First-principles data

ordered Si0.5Ge2.5N4 (space group Pm), (001) biaxial strain, ε = +1.6% / B3LYP / calculated band gap 4.24 eV
ordered Zn0.4Hg0.6Se0.2Te0.8 (space group Imm2) / Stillinger-Weber (force field) (remark: without LO-TO splitting) / top optical phonon 269 cm-1
W3ZrS4Se4 (space group P-6m2), (0001) biaxial strain, ε = +1.2% / optB88-vdW / volume 21.2 Å³/atom
Cd3HgS4 (space group P3m1), on the lattice of Cd3HgSe4 / Stillinger-Weber (force field) / lowest optical phonon at the zone centre (negative if imaginary) 49.41 cm⁻¹
zinc blende AlAs (space group F-43m), +6.75% shear, axes [110] and [001] / GFN1-xTB (tight binding) / energy relative to the unstrained cell 11.70 meV/atom / shear stress 2.565 GPa
YIn2AlN4 (space group I4/mmm) / PET-OMAD-S (machine-learned potential) (remark: without LO-TO splitting) / top optical phonon 593 cm-1
MgZn5O6 (space group Cm), (001) biaxial strain, ε = +1.6% / LDA / volume 11.7 Å³/atom
β-InSe (space group P63/mmc) / HSE06 / calculated band gap 1.21 eV; vs expt.: band gap = 1.27 eV (300 K, optical absorption)